Calculations on a neutral P vacancy in KNiPS4 (space group P42/mnm) (28-atom cell, from the pure elements) with r2SCAN yield a defect formation energy of 3.60 eV.
Calculations on the neutral titanium vacancy in titanium monohydride (TiH) (space group Fm-3m, #225) (54-atom supercell, H-rich conditions) with rev-vdW-DF2 (remark: doubtful: it includes the strain energy of another functional's geometry) yield a defect formation energy of 0.87 eV.
Calculations on the (0 0 1) face of fcc ytterbium (10.7 Å thick film) with RPBE (remark: doubtful: it includes the strain energy of another functional's geometry) yield a specific surface energy of 0.50 J/m2.
Calculations on the (10-10) surface of hcp Ir (space group P63/mmc) (9.4 Å film) with PBEsol yield a N(E) within ~0.2 eV of E_F of 1.140 states/eV per atom.
Calculations on Bi substituting for Sb in AuSb2 (space group Pa-3) (1 in 16) with r2SCAN yield a N(E) within ~0.4 eV of E_F of 0.404 states/eV per atom.
Calculations on SrPbBa2Ti4O12 (space group I4/mmm, #139) with PBEsol (remark: doubtful: the cell and its end members may not have kept one structure) yield a ΔE_mix vs. P4/mmm SrBaTi2O6 and P4/mmm PbBaTi2O6 of -0.160 meV/atom.
Calculations on MnReNi4In2 (space group P4/mmm, #123) with PBE yield a N(E) within ~0.4 eV of E_F of 0.806 states/eV per atom, a spin polarisation near the Fermi level of -12.03 % and a maximum local spin moment of 3.748 μB.
Calculations on the (001) surface of ZrS2 (space group P21/c) (6.2 Å film) with PBEsol yield an ionization potential of 6.42 eV. Experimentally, ZrS2 (P-3m1) has an ionisation energy of 6.9 eV (single crystal, (001) face, photoemission threshold).
With LDA, we obtain for the (1 1 0) face of NbMoCr2N2 (space group P4mm, #99) (4.2 Å thick film) (remark: doubtful: it includes the strain energy of another functional's geometry) a specific surface energy of 2.45 J/m2.
With r²SCAN+D4, we obtain for the (1 0 0) face of ordered AlP0.4As0.6 (space group I-4m2, #119) (5.9 Å thick film) (remark: doubtful: it includes the strain energy of another functional's geometry) a specific surface energy of 1.09 J/m2.
With PBE+D3(BJ), we obtain for an ultrathin sheet of 2H-vanadium disulfide (4 layers thick) a work function Φ of 5.98 eV.
Calculations on the neutral nitrogen self-interstitial in YSc2InN4 (space group I-4m2, #119) (32-atom supercell) with PBE yield a net μ_spin per cell of 1 μB and a maximum local spin moment of 0.229 μB.
With PBE, we obtain for the (110) surface of ZrSSe (space group Imma) (8.0 Å film) an E_vac − E_CBM of 5.14 eV.
Calculations on an ultrathin sheet of alpha-tin monoxide (space group P4/nmm, #129) (4 layers thick) with PBE+D3 yield an E_vac − E_CBM of 3.94 eV. When SnO (P4/nmm) is measured, the electron affinity is 3.8 eV (printed film about 4 nm thick, UPS).
With PBEsol, we obtain for a substitutional arsenic impurity at the sulfur site in InTaS2Se2 (space group P21/c, #14) (dopant: As, 6.25%) an a of 6.299 Å, a cell parameter along the b axis of 6.364 Å, a cell length c of 6.395 Å, a ⟨d_NN⟩ (dopant site, 3-fold coordination) of 2.599 Å and an atomic volume change ΔΩ/Ω_0 of 0.652 %.
Calculations on the (10-10) face of Pb6S5Se (space group P-3m1, #164) (7.4 Å thick film) with HSE06@PBE yield a computed smallest valence-to-conduction band gap at the same k-point of 1.616 eV.
With LDA, we obtain for β-silicon carbide an a of 4.335 Å, a theoretical density of 3.269 g cm⁻³, a mean NN distance of 1.877 Å and a minimum interatomic distance excluding H atoms of 1.877 Å. Experimentally, it has a = 4.37 Å (zincblende) and a density of 3.16 g/cm³ (β).
Calculations on an ultrathin sheet of BiSbSTe2 (space group R3m, #160) (2 layers thick) with HSE06@PBE (remark: doubtful) yield an E_vac − E_CBM of 4.17 eV.
Calculations on RuAsN (space group Pmn21) with PBEsol yield an a of 2.826 Å, a cell parameter along the b axis of 5.572 Å, a cell length c of 4.688 Å, a theoretical density of 8.547 g cm⁻³, a mean NN distance of 1.968 Å and a minimum nearest-neighbour distance of 1.913 Å.
Calculations on the (1 0 0) face of FeB-type titanium monosilicide (space group Pnma, #62) (6.5 Å thick film) with PBE (remark: doubtful: it includes the strain energy of another functional's geometry) yield a specific surface energy of 2.34 J/m2.
With PBEsol, we obtain for neutral oxygen at an interstitial site in L10 NiFe (32-atom supercell) a N(E) within ~0.4 eV of E_F of 0.845 states/eV per atom, a spin polarisation near the Fermi level of -26.69 % and a maximum local spin moment of 2.573 μB.
Calculations on the (10-10) surface of TaMo3N4 (space group P-3m1) (9.9 Å film) with r2SCAN yield a N(E) within ~0.2 eV of E_F of 0.470 states/eV per atom.
With HSE06@PBE, we obtain for the (1 0 1) face of ordered Na2S0.5Se0.5 (space group P4/mmm, #123) (3.8 Å thick film) an ionization potential of 4.62 eV.
With PBE, we obtain for the (0 0 1) face of PdNiGeSi (space group P21/m, #11) (18.0 Å thick film) a N(E) within ~0.2 eV of E_F of 0.362 states/eV per atom.
With PBEsol, we obtain for the (0001) face of praseodymium (Pr) (space group P63/mmc, #194) (5.6 Å thick film) a N(E) within ~0.2 eV of E_F of 6.238 states/eV per atom, a spin polarisation near the Fermi level of 77.09 % and a maximum local spin moment of 2.036 μB.
With PBE, we obtain for an ultrathin sheet of GST124 (GeSb2Te4) (remark: doubtful) an ionization potential of 4.55 eV.
Calculations on PdNiSi2 (space group P21/m, #11) with PET-OMat-S (machine-learned potential) (remark: without LO-TO splitting) yield a maximum zone-center phonon frequency (no LO-TO splitting) of 374 cm⁻¹.
With PBE, we obtain for a substitutional germanium impurity at the silicon site in Sc4Ir7Si6 (space group Im-3m, #229) (substituted fraction x = 1/12) a N(E) within ~0.4 eV of E_F of 0.419 states/eV per atom.
With r2SCAN, we obtain for the neutral cadmium vacancy (site 4 of 4) in MgCd4ZnSe6 (space group Cm, #8) (36-atom supercell) an average outward relaxation of the first-neighbor shell around the defect of -0.181 Å and a maximum host-atom displacement of 0.268 Å.
With PBEsol, we obtain for the (0 0 1) face of ferrite (iron) (8.5 Å thick film) a N(E) within ~0.2 eV of E_F of 1.165 states/eV per atom, a spin polarisation near the Fermi level of -43.07 % and a maximum local spin moment of 2.959 μB.
Calculations on TaNb5N6 (space group R32, #155) with PBEsol yield a N(E) within ~0.4 eV of E_F of 0.119 states/eV per atom.
Calculations on a neutral Al vacancy (5-fold site) in GaAlGeO5 (space group Pc) (32-atom cell) with PBE yield a net μ_spin per cell of 3 μB and a maximum local spin moment of 0.469 μB.